DFT results

- M'-lutetium tantalate (No. 13), ε_biax = +1.5% in the (010) plane, all other strains zero: SCAN electron band mass 2.13 mₑ
- AgHBr2 (I4/mcm): HSE06 calculated energy gap 2.85 eV
- tetragonal Nb3Au2 (No. 139): LDA mean density of states in a window of roughly ±0.2 eV centred on EF 0.700 states/eV per atom
- rhombohedral In2Ni3As (No. 166): PET-OMat-S (machine-learned potential) mean atomic volume 15.1 Å³/atom
- rhombohedral Al4Te2SeS (No. 160): rVV10 bulk elastic modulus 30 GPa
- hexagonal ZnMoN2 (No. 186): PBEsol mean atomic volume 10.4 Å³/atom
- Fe2NiB2 (P4/mbm): BLYP magnetic moment per atom 0.70 μ_B/atom
- tetragonal Hf3Ta3In2 (No. 107): MACE-MPA-0 (machine-learned potential) formation energy from the elements -0.06 eV/atom
- PtPd2Zn6 (C2/m), -0.75% biaxial strain in the (001) plane: r2SCAN mean density of states in a window of roughly ±0.2 eV centred on EF 0.244 states/eV per atom, strain-induced change in total energy 0.626 meV/atom, avg. in-plane stress (+ = tension) -0.560 GPa
- rhombohedral KClF6 (No. 166), ε_biax = +1.6% in the (11-20) plane, all other strains zero: HSE06 calculated lowest direct band-gap energy E_dir 4.565 eV, strain-induced change in total energy -0.056 meV/atom, avg. in-plane stress (+ = tension) 0.501 GPa
- monoclinic CrTi2HfC2N2 (No. 8), Cm ordering, 42% unlike pairs: PET-OMat-S (machine-learned potential) mean atomic volume 10.2 Å³/atom
- orthorhombic SnIn2GeP4 (No. 42), ε_biax = +3% in the (001) plane, all other strains zero: mBEEF calculated energy gap 0.00 eV
- rhombohedral GeI3 (No. 148): revPBE0 calculated energy gap 3.64 eV
- B2 PdIn, biaxially strained by -1.5% in the (111) plane: r2SCAN a 3.255 Å, calculated density 10.66 g/cc, average nearest-neighbor distance 2.800 Å, shortest In–neighbor distance in the first coordination shell 2.800 Å, first-shell In bond distance (max.) 2.874 Å, out-of-plane strain ε⊥ for the (111) orientation 1.439 % [experiment: unstrained PdIn (CsCl type, Pm-3m): a = 3.22 Å]
- trigonal Zr6Pb2O (No. 164): r2SCAN (remark: doubtful: it includes the strain energy of another functional's geometry) formation energy from the elements -0.84 eV/atom
- Al2PbZrO6 (R3): SevenNet-l3i5+D3(BJ) (machine-learned potential) modulus of rigidity (Hill average) 77.66 GPa, isotropic Young's modulus in the Voigt–Reuss–Hill (VRH) scheme 199.2 GPa, elastic stiffness constant C11 317.9 GPa, elastic stiffness constant C12 135.3 GPa, elastic stiffness constant C13 70.23 GPa, elastic stiffness constant C33 224.4 GPa
- orthorhombic SrPdF5 (No. 71): SevenNet-0 (machine-learned potential) (remark: doubtful: it relaxed to a cell whose proportions differ from the given one's by over 8%; without LO-TO splitting) maximum zone-center phonon frequency (no LO-TO splitting) 508 cm-1
- monoclinic Al8P5As3 (No. 6): PBEsol bulk elastic modulus 81 GPa
- ZrTe2 (P63mc): r²SCAN+D3(BJ) mean atomic volume 31.5 Å³/atom
- triclinic C23H12F3NO6Se4 (No. 2): rVV10 hole effective mass (harmonic mean over directions) 2.898 mₑ, modulus of rigidity (Hill average) 4.91 GPa, isotropic Young's modulus in the Voigt–Reuss–Hill (VRH) scheme 13.17 GPa, ν (Hill average) 0.342
- orthorhombic YGa3Al2N6 (No. 21): PET-OMAD-S (machine-learned potential) (remark: without LO-TO splitting) maximum zone-center phonon frequency (no LO-TO splitting) 695 cm-1
- ZrGeO4 (P-4m2): PET-OMat-S (machine-learned potential) mean atomic volume 11.0 Å³/atom [experiment: ZrGeO4 (I41/a): volume 10.41 Å³/atom (diffraction)]
- monoclinic As2TeSeBr2 (No. 6), Pm ordering, 62% unlike pairs: rVV10 energy per atom referenced to the Pm-ordered phase with 46% unlike pairs 118.1 meV/atom
- rhombohedral AgAu3Ga4O8 (No. 166): PBEsol minimum optical phonon frequency ω_min at the Γ point (imaginary modes negative) 74.07 cm-1
- orthorhombic MnAu2Al (No. 47), at the lattice parameters of MnAu2Ga: TM mean density of states in a window of roughly ±0.4 eV centred on EF 0.465 states/eV per atom, maximum site-projected spin moment 3.732 Bohr magnetons
- Cs3RbSe2 (P-4m2): r2SCAN mean atomic volume 48.6 Å³/atom
- trigonal Ag7Sn2 (No. 164), at the lattice parameters of Ag7Al2: r2SCAN mean density of states in a window of roughly ±0.2 eV centred on EF 0.212 states/eV per atom
- hcp tin (No. 194): CHGNet 0.3.0 (machine-learned potential) (remark: doubtful: it relaxed to a cell whose proportions differ from the given one's by over 8%) mean atomic volume 28.4 Å³/atom [experiment: Sn (I41/amd): volume 27.05 Å³/atom (diffraction)]
- tetragonal FeGa5 (No. 140): PBEsol formation energy from the elements -0.12 eV/atom
- trigonal Hf3TiC2S2 (No. 164), P-3m1 ordering, 20% unlike pairs: r2SCAN mean atomic volume 14.2 Å³/atom
- tetragonal Y2Ni3MnGe4 (No. 115), biaxially strained by -2.4% in the (001) plane: r2SCAN a 3.938 Å, unit cell dimension c 10.30 Å, calculated density 7.267 g/cc, average nearest-neighbor distance 2.511 Å, shortest Y–neighbor distance in the first coordination shell 3.020 Å, first-shell Y bond distance (max.) 3.306 Å
- trigonal TeAsCl (No. 156): HSE06+D3 calculated lowest direct band-gap energy E_dir 1.827 eV